First-principles data

1. GaMn3 (space group No. 221): PET-OMat-S (machine-learned potential) volume 12 Å³/atom
2. CdGa3VZn2 (space group No. 12): PET-MAD-S 1.6 (machine-learned potential) volume 17 Å³/atom
3. ScVAs2O8 (space group C2/m): PET-OMat-S (machine-learned potential) volume 13 Å³/atom
4. S2Sb2Te (space group No. 160): r²SCAN+D3(BJ) volume 27 Å³/atom
5. CrIn2O6Sc (space group No. 146): PET-OMat-S (machine-learned potential) volume 12 Å³/atom
6. O3SbSr (space group No. 146): HSE volume 15 Å³/atom
7. Co5Ir3RhTi3 (space group No. 10): GGA-PBEsol (remark: doubtful: two programs disagree under PBEsol) volume 12 Å³/atom
8. AsCuK4LiSb (space group No. 8): HSE volume 32 Å³/atom
9. AsC2Mo6P (space group No. 38): r²SCAN volume 13 Å³/atom
10. Al2Pt5Zn (space group No. 65): GGA-PBEsol volume 14 Å³/atom
11. Cu2Se4SnTl2 (space group No. 42): GGA-PBEsol volume 24 Å³/atom
12. Ag3CaSr2 (space group No. 164): PET-OMAD-S (machine-learned potential) volume 27 Å³/atom
13. BiGaO3 (space group No. 8): GGA-PBEsol volume 13 Å³/atom
14. MoNb2Ta (space group No. 225): GGA-PBEsol volume 17 Å³/atom
15. In5GaPAs5 (space group Cm): r²SCAN volume 27 Å³/atom
16. AgCoRu2 (space group No. 156): GGA-PBEsol volume 14 Å³/atom
17. magnesium orthogermanate (Mg2GeO4) (space group No. 55): r²SCAN volume 9 Å³/atom; vs experimental value: Mg2GeO4 (Fd-3m): volume 10.01 Å³/atom (diffraction)
18. Co2SnU2 (space group No. 127): SevenNet-0 (machine-learned potential) volume 18 Å³/atom
19. Cs2ZnSnSe4 (space group I-42m): DFT-LDA volume 30 Å³/atom
20. Ba3O4Sr (space group No. 38): GGA-PBEsol (remark: doubtful: two programs disagree under PBEsol) volume 25 Å³/atom
21. Ag2Al3Ca2Ga3 (space group No. 5): GGA-PBEsol volume 20 Å³/atom
22. baddeleyite-type titanium dioxide: MACE-MPA-0 (machine-learned potential) volume 10 Å³/atom; vs experimental value: volume 8.68 Å³/atom (diffraction)
23. CdO6Sr2Te (space group No. 12): SevenNet-0+D3(BJ) (machine-learned potential) volume 14 Å³/atom
24. SnTi3 (space group No. 221): r²SCAN volume 18 Å³/atom